Calculated properties

crystal & symmetry & system & method & remark & result & experiment \\
\hline
tetragonal F2 Se2 Sr2 Zn1 & P-4m2, No. 115 & - & WC & doubtful & hole effective mass m$_h$* harmonically averaged over directions 0.695 m_e & - \\
rhombohedral Au3 Bi1 K1 Na2 Sb1 & R3m, No. 160 & - & r2SCANh & - & theoretical band gap 0.62 eV & - \\
SiO2 & P6322 & +3.38% shear strain between [11-20] and [1-100] & PBEsol & doubtful: the cells may differ in a second way, such as a distortion that only some of them made, so their differences needn't come from the stated change & orientationally averaged electronic relative permittivity ε$_r$,∞ 2.184 & unstrained SiO2 (amorphous): electronic permittivity = 2.25 \\
Mn3Ir & Pm-3m & - & PBEsol & doubtful & magnetization M 0.30 μB/atom & - \\
NiTe2 & Pa-3 & on the lattice of PdTe2 & SOGGA & - & theoretical band gap 0.00 eV & unstrained NiTe2 (P-3m1): band gap = 0 eV (a metal, no gap) \\
AlBNAs & Pmm2 & - & HISS+SOC & - & electronic density of states near the Fermi level (within about 0.2 eV) 0.155 states/eV per atom; average Fermi velocity 9.822 10⁵ m/s & - \\
orthorhombic Ag1 Au1 In2 Te4 & Fmm2, No. 42 & - & MS2 & doubtful: it includes the strain energy of another functional's geometry & E$_{mix}$ (ref. AuInTe$_2$ and AgInTe$_2$, both I-42m) -3.528 meV per atom & - \\
rhombohedral Ca1 H1 Mg1 P1 & R-3m, No. 166 & +2% biaxial strain in the (11-20) plane & r²SCAN & - & average volume per atom 19.1 Å³ per atom & - \\